rhombohedral Pd3Ni3Ag2AuSn6 [R3, no. 146]
functional: PET-OMat-S (machine-learned potential)
remark: without LO-TO splitting
top zone-centre optical mode: 230 1/cm

K2TaCl6 [Fm-3m]
functional: DFT-r2SCAN
atomic volume: 26.7 A^3/atom
expt.: volume = 27.72 Å³/atom (293 K, diffraction)

rhombohedral CdS [R3m, no. 160]
functional: DFT-HSE06
atomic volume: 25.6 A^3/atom
expt.: CdS (F-43m): volume = 24.81 Å³/atom (diffraction)

rhombohedral Rb3K2LiAs2 [R-3m, no. 166]
functional: DFT-PBEsol
remark: without LO-TO splitting
top zone-centre optical mode: 465 1/cm